orthorhombic MgTbNi in Cmcm, no. 63
functional: GGA-PBEsol
net spin moment: 2.04 μ_B/atom

C40 MoSi<sub>2</sub>, Sn substitutional on Si (Sn<sub>Si</sub>), Sn doping level: 16.7%
functional: HSE06 hybrid DFT
calculated largest eigenvalue gap in the neighborhood of the Fermi level: 0.401 eV
calculated ε(lowest unoccupied) − ε(highest occupied): 0.401 eV

tetragonal Y<sub>2</sub>CuGa in P4/mmm, no. 123, (110)-oriented surface, 7.3 Å thick
functional: r2SCAN meta-GGA
average nearest-neighbor distance ⟨d<sub>NN</sub>⟩: 2.956 Å
vertical distance between the film's topmost and bottommost nuclei: 4.958 Å
minimum nearest-neighbour distance: 2.782 Å

Ba2Ta15O32 in R-3
functional: HSEsol
volume per atom: 12.5 Å^3/atom
lab value: volume = 12.61 Å³/atom (diffraction)

monoclinic Hf<sub>2</sub>Ti<sub>2</sub>CrN<sub>4</sub> in Cm, no. 8
functional: r2SCAN meta-GGA
average distance d<sub>avg</sub> from Ti to the 5 nearest atoms: 2.155 Å
average distance d<sub>avg</sub> from Hf to the 5 nearest atoms: 2.179 Å

Ta<sub>2</sub>GaC MAX phase, Bi substitutional on Ta (Bi<sub>Ta</sub>), substitution level 1/16
functional: r2SCAN+SOC
energy of substitution: 5.68 eV

orthorhombic RhPtGe<sub>2</sub> in Pmn2<sub>1</sub>, no. 31, (010)-oriented surface, 11.1 Å thick
functional: rev-vdW-DF2
electronic density of states near the Fermi level (within about 0.2 eV): 0.557 states/eV per atom

cubic MgAg<sub>2</sub>Cu in Fm-3m, no. 225, (110)-oriented surface, 6.7 Å thick
functional: rev-vdW-DF2
remark: doubtful: it includes the strain energy of another functional's geometry
surface energy: 1.07 J m-2

hexagonal La<sub>6</sub>GaSn<sub>2</sub> in P-62m, no. 189, (10-10)-oriented surface, 7.1 Å thick
functional: HSE06 hybrid DFT
calculated band gap E<sub>g</sub>: 0.00 eV

rhombohedral Sc<sub>2</sub>CS in R-3m, no. 166
functional: r2SCAN meta-GGA
electronic density of states near the Fermi level (within about 0.4 eV): 0.046 states/eV per atom

trigonal TiMn<sub>3</sub> in P3m1, no. 156, neutral Mn vacancy defect (Vac<sub>Mn</sub>) (site 4 of 5), supercell of 36 atoms, under manganese-rich conditions
functional: GGA-PBEsol
defect formation energy: 2.37 eV

orthorhombic Be<sub>2</sub>In<sub>4</sub>SiGeN<sub>8</sub> in Amm2, no. 38
functional: SevenNet-0 (machine-learned potential)
B<sub>0</sub>: 149 GPa

Y2Ir4GeSi3 in P-4m2, neutral Ir vacancy (site 2 of 3), 30-atom cell
functional: r2SCAN meta-GGA
average outward movement of the atoms coordinating the defect site: -0.073 Å
max. displacement of host atoms: 0.106 Å

trigonal LaIrCoO<sub>6</sub> in P312, no. 149, neutral Ir self-interstitial (Ir<sub>i</sub>), 27-atom supercell
functional: GGA-PBEsol
electronic density of states near the Fermi level (within about 0.4 eV): 0.498 states/eV per atom
spin polarisation of the electronic states near the Fermi level: -24.23 %
net spin magnetization integrated over the cell: 5.793 μ_B
maximum local spin moment: 0.605 μ_B

rhombohedral AgSCO<sub>3</sub>F<sub>3</sub> in R-3, no. 148, sheet, 1-layer-thick film
functional: TASK
EA: 2.70 eV

orthorhombic NbNiSi in Pnma, no. 62, (001)-oriented surface, 7.0 Å thick
functional: vdW-DF-cx
electronic density of states near the Fermi level (within about 0.2 eV): 0.969 states/eV per atom